{"formula": "PbPtF6", "sg": "R-3m", "xc": "PBE", "calculated lowest direct bandgap [eV]": 2.002}
{"formula": "LiBSe2", "sg": "P3m1", "case": "ε_biax = -1.5% in the (0001) plane", "xc": "revPBE+D3(BJ)", "calculated band-gap energy [eV]": 0.1}
{"formula": "NbSTe", "sg": "P-6m2", "case": "in the TiSTe lattice", "xc": "optB86b-vdW", "N(E) within ~0.2 eV of EF [states/eV per atom]": 1.183}
{"formula": "Sn3Si5Ge8", "sg": "Cm", "case": "Cm site ordering, fraction of unlike pairs = 50%", "xc": "PET-OMat-S (machine-learned potential)", "volume [Å3/atom]": 25}
{"formula": "MoWO5", "sg": "I4mm", "case": "pressurized to 9 GPa", "xc": "PBE", "N(E) within ~0.2 eV of EF [states/eV per atom]": 0.396}
{"formula": "VWS4", "sg": "P-6m2", "xc": "SCAN", "remark": "doubtful: it includes the strain energy of another functional's geometry", "formation energy [eV per atom]": -1.0}
{"formula": "LiAsO2 (lithium metaarsenite)", "sg": "R-3m", "xc": "PBE", "calculated density [g/cc]": 4.351, "mean nearest-neighbour distance [Å]": 2.208, "unit cell dimension a [Å]": 3.148, "unit cell dimension c [Å]": 15.20, "average As-site bond length (6 nearest neighbors) [Å]": 2.201}
{"formula": "CuAu-ordered AlGaAs2", "sg": "P-4m2", "case": "under uniaxial strain of -1% in the [100] direction", "xc": "LDA", "unit cell dimension c [Å]": 5.634, "calculated density [g/cc]": 4.653, "mean nearest-neighbour distance [Å]": 2.423, "shortest As nearest-neighbour distance [Å]": 2.423, "largest As–ligand distance in the first coordination shell [Å]": 2.430, "strain averaged over the two transverse directions [%]": 0.243}
{"formula": "HgZn3S4", "sg": "P3m1", "case": "-2% biaxial strain in the (10-10) plane", "xc": "PBE0@PBE", "calculated band-gap energy [eV]": 2.7}
{"formula": "gamma-silicon nitride", "case": "ε_biax = -1.6% in the (110) plane", "xc": "PBEsol", "remark": "doubtful", "directionally averaged hole effective mass (harmonic mean) [m_0]": 0.692}
{"formula": "δ-molybdenum mononitride", "sg": "P6_3mc", "xc": "LDA", "volume [Å3/atom]": 10, "observed": "volume 10.01 Å³/atom (diffraction)"}
{"formula": "NbWReS6", "case": "sheet, in-plane εxx = εyy = +2.4%", "xc": "PBE", "directionally averaged hole effective mass (harmonic mean) [m_0]": 2.820, "elastic strain energy [meV atom⁻¹]": 16.13, "average in-plane stress (tensile positive) [N/m]": 3.583}
{"formula": "Rb2FCl", "sg": "Pma2", "case": "-0.5% uniaxial strain along [100]", "xc": "PBE", "largest Cl–ligand distance in the first coordination shell [Å]": 3.306, "strain averaged over the two transverse directions [%]": 0.122}
{"formula": "In2AlNAs2", "sg": "I-4m2", "xc": "PBE", "volume [Å3/atom]": 23}
{"formula": "defect chalcopyrite zinc indium telluride", "case": "pressurized to 3 GPa", "xc": "PBEsol", "unit cell dimension a [Å]": 5.951, "unit cell dimension c [Å]": 11.93, "calculated density [g/cc]": 6.331, "mean nearest-neighbour distance [Å]": 2.652, "shortest Zn nearest-neighbour distance [Å]": 2.603, "largest Zn–ligand distance in the first coordination shell [Å]": 2.603, "observed": "ZnIn2Te4 (defect chalcopyrite, I-4) at ambient pressure: a = 6.122, c = 12.24 Å (298 K), density 5.83 g/cm³"}
{"formula": "LiVTe2", "sg": "R-3m", "xc": "PW91", "net magnetization [Bohr magnetons per atom]": 0.5}
{"formula": "CdHgTe2", "sg": "P3m1", "xc": "PBEsol", "remark": "doubtful", "Voigt–Reuss–Hill shear modulus [GPa]": 12.40, "polycrystalline Young's modulus (Hill) [GPa]": 33.83, "elastic stiffness constant C11 [GPa]": 58.90, "elastic stiffness constant C12 [GPa]": 36.99, "elastic stiffness constant C13 [GPa]": 27.48, "elastic stiffness constant C33 [GPa]": 71.11}
{"formula": "InAlO3", "sg": "R32", "xc": "PW91", "calculated band-gap energy [eV]": 2.6}
{"formula": "spinel AgIn5S8", "case": "ε_biax = +2% in the (001) plane", "xc": "PBEsol", "remark": "doubtful", "N(E) within ~0.4 eV of EF [states/eV per atom]": 0.037}
{"formula": "Nb3Co3SnGeSi2", "sg": "Pm", "xc": "PBEsol", "volume [Å3/atom]": 15}
{"formula": "Sn3Pb3Si2", "sg": "P3m1", "xc": "SevenNet-l3i5 (machine-learned potential)", "bulk modulus [GPa]": 40}
{"formula": "hexagonal lutetium disilicide", "xc": "PBE", "unit cell dimension a [Å]": 4.096, "unit cell dimension c [Å]": 3.784, "calculated density [g/cc]": 6.980, "mean nearest-neighbour distance [Å]": 2.586, "shortest Lu nearest-neighbour distance [Å]": 3.029, "largest Lu–ligand distance in the first coordination shell [Å]": 3.029, "observed": "a = 3.745, c = 4.05 Å (AlB2 type); LuSi2 (phase not stated): density 7.8 g/cm³ (X-ray)"}
{"formula": "PbSi3C4", "sg": "Cm", "case": "on the lattice of SnSi3C4", "xc": "GFN1-xTB (tight binding)", "average electron effective mass [m_0]": 0.50}
{"formula": "BaSrTi2O6 (BST50)", "sg": "P4/mmm", "case": "under uniaxial strain of -0.75% in the [001] direction", "xc": "PBE", "lowest optical phonon frequency at Γ (imaginary shown as negative) [cm^-1]": -189.1, "ε∞ (isotropic average)": 6.533, "directionally averaged long-wavelength refractive index": 2.556, "observed": "Ba0.5Sr0.5TiO3 (alloy, Pm-3m): electronic permittivity 5.37 (298 K, square of refractive index, film deposited at 0% OMR, refractive index squared), refractive index 1.97 (film, at 800 nm)"}